Calculated properties

Crystal	Space group	Theory	Bulk modulus [GPa]	experiment
MnNi5	P-6m2	DFT (PBEsol)	239	-
CuCdScS₃	Cm	SevenNet-l3i5 (machine-learned potential)	59	-
ZrAg₅	Cmmm	EAM (force field)	98	-
Sr₂Tl₃GaP₄	Cm	PET-MAD-S 1.6 (machine-learned potential)	51	-
Mg₂Pt	C2/c	DFT (PBEsol)	93	-
Y₃Cu₃SiGe₂	P6̄2m	PET-OMat-S (machine-learned potential)	92	-
Ta₂SiP₃	P4̄m2	MACE-MPA-0 (machine-learned potential)	160	-
trisilver arsenide (Ag₃As)	Pmmn	DFT (PBEsol)	109	-
KLiWO4	I-4	PET-OMat-S (machine-learned potential)	20	-
TiPd₂	Immm	DFT (PBEsol)	184	-
MnNi₇	Fm3̄m	HSE06 hybrid DFT	161	-
Ti₃AlC	Pm3̄m	PET-OMAD-S (machine-learned potential)	149	bulk modulus = 140.4 GPa (powder)
Co₉Cu₂Pd	Immm	MACE-MPA-0 (machine-learned potential)	180	-
ScNi₂Al	P6₃/mmc	MACE-MPA-0 (machine-learned potential)	116	-
ZnNiSb2	P-3m1	DFT (PBEsol)	90	-
strontium (Sr)	Im3̄m	DFT (PBEsol)	13	Sr (Fm-3m): bulk modulus = 12.2 GPa (compressibility)